We ran r²SCAN on double perovskite InBa₂SbO₆ and found that its V/N is 14.3 A^3/atom.

When monoclinic BiBa₂SbO₆ is calculated with HSE06, the calculated Eg^dir is 3.93 eV and the calculated Eg (with SOC) is 2.51 eV.

When Sn₇PdCs₈I₈O₄₈ (#149) is calculated with r2SCANh, the V/N is 18.2 A^3/atom.

When the bismuth titanium oxide Bi₂Ti₅O₁₃ (#2) is calculated with r2SCAN+rVV10, the V/N is 12.0 A^3/atom.

We ran r²SCAN on the magnesium tungsten nitride MgWN₂ (#187) (no spin) and found that its calculated band gap is 0.69 eV.

When the (010) surface of Nb2AuB3 (Cmcm) (slab: large) is calculated with RPBE, the hydrogen adsorption energy calculated with the RPBE functional is 0.09 eV.

When CsScIr5Ge2 (P4/mmm) is calculated with r²SCAN, the theoretical density is 11.64 g/cm^3, the atomisation energy per atom is 5.67 eV/atom and the DOS at the Fermi level is 1.004 per eV per atom.

We ran r2SCAN+rVV10 on SnIn₈Hg₂Se₃S₁₃ (#8) and found that its B0 is 65 GPa.

We ran learned potential, on a structure that it relaxed and DFT didn't on the (010) face of nickel gallium phosphide Ni₅Ga₂P (#65) (slab: large) and found that its E_ads of COOH (MLIP energy and geometry, no DFT relaxation) is -0.38 eV, its E_ads of HCOO (MLIP energy and geometry, no DFT relaxation) is -0.56 eV and its COOH adsorption energy minus HCOO adsorption energy from a machine learning potential on its own optimised structure without DFT reoptimisation is 0.19 eV.

When the Pd-Cu-Au compound PdCuAu₃ (#12) is calculated with r²SCAN, the net magnetization is 0.00 μB per atom.

We ran r²SCAN on PtSi2 (Pnnm) and found that its E_form is -0.42 eV/atom.

We ran r2SCAN+D3 on pyrite-type RhSe2 (Pa-3) and found that its net magnetization is 0.00 μB per atom.

We ran r2SCANh on KLiMnAs2O6 (P21) and found that its V/N is 16.0 A^3/atom.

We ran r²SCAN on the bismuth scandium oxide BiScO₄ (#29) and found that its net magnetization is 0.00 μB per atom.

We ran r²SCAN on the Pd-Cu compound PdCu (#166) and found that its E_form is -0.04 eV/atom. Experiment gives PdCu (Pm-3m) a formation enthalpy of -25.3 kJ/mol.

When CuAu-ordered GaInP₂ (#115) is calculated with r2SCAN+rVV10, the B0 is 79 GPa.

When the calcium lanthanum palladium oxide CaLa₂PdO₆ (#14) is calculated with r²SCAN, the G is 61 GPa and the Young's modulus is 160 GPa.

When the Fe-Pd compound Fe₂Pd₅ (#15) is calculated with r²SCAN, the E_form is -0.13 eV/atom.

When Ti₃Hf₆Sc₃AsTe₂₃ (#157) is calculated with revTPSS, the E_form is -0.85 eV/atom.

When Os₃Zr₃GeP₂ (#189) is calculated with r²SCAN, the V/N is 15.8 A^3/atom.

We ran r²SCAN on the scandium vanadium carbide Sc₁₂V₈C₁₉ (#160) and found that its theoretical density is 4.40 g/cm^3, its E_hull (compound itself excluded from the hull) is 31 meV per atom, its atomisation energy per atom is 6.52 eV/atom and its DOS at the Fermi level is 0.32 per eV per atom.

We ran r²SCAN on CsCl-type InRh (#221) and found that its theoretical density is 10.99 g/cm^3, its E_hull (compound itself excluded from the hull) is -46 meV per atom, its atomisation energy per atom is 4.44 eV/atom and its DOS at the Fermi level is 0.64 per eV per atom.

When Be₄B₆O₁₃ (#160) is calculated with HSE06, the V/N is 7.6 A^3/atom.

We ran r²SCAN on the potassium cobalt oxide KCo₃O₆ (#63) and found that its V/N is 12.8 A^3/atom.